Calculated properties

With HSE06@PBE, we obtain for MoTe$_4$W (P$\bar{6}$m2, no. 187) (P = 4 GPa) a calculated band gap of 0.86 eV.
Calculations on O$_3$SrTi (P4/mbm, no. 127) (+1.6% (110) biaxial strain) with PBEsol yield a calculated band gap of 1.73 eV. When unstrained O3SrTi (Pm-3m) is measured, the band gap is 3.2 eV (powder, photoelectrochemical photocurrent spectrum).
Calculations on CuMo$_3$TaW (R3m, no. 160) with LDA yield a calculated band gap of 0.00 eV.
With AM05, we obtain for Co3Ni3Cd2N2 (Pmmm) a calculated band gap of 0.00 eV.
With r²SCAN, we obtain for ferroelectric LiO$_3$Ta (R3c, no. 161) (under uniaxial strain of -0.75% in the [11$\bar{2}$0] direction) a calculated band gap of 4.35 eV. Experimentally, unstrained LiO3Ta (R3c) has a band gap of 4.8 eV (powder, UV-vis diffuse reflectance).
With HSE06@PBE, we obtain for CdGeMgO$_6$W (R3, no. 146) a calculated band gap of 2.77 eV.
Calculations on a two-dimensional crystal of InSbSeTe$_2$ with LDA yield a calculated band gap of 0.26 eV.
Calculations on PtS$_8$Zr$_3$ (R$\bar{3}$m, no. 166) (-3% (11$\bar{2}$0) biaxial strain) with HSE06@PBE yield a calculated band gap of 0.98 eV.
With WC, we obtain for CHfNNb (R3m, no. 160) (P = 5 GPa) a calculated band gap of 0.00 eV.
With HSE06@PBE, we obtain for As$_2$Ga$_3$P (P3m1, no. 156) a calculated band gap of 1.76 eV.
With GW (G₀W₀@PBE), we obtain for 1T-HfSe$_2$ a calculated band gap of 1.12 eV. In the lab, it shows a band gap of 1.13 eV.
With r²SCAN, we obtain for PbSSeSn (R3m, no. 160) (remark: doubtful: the gap is so narrow that the bands may be crossed or inverted) a calculated band gap of 0.13 eV.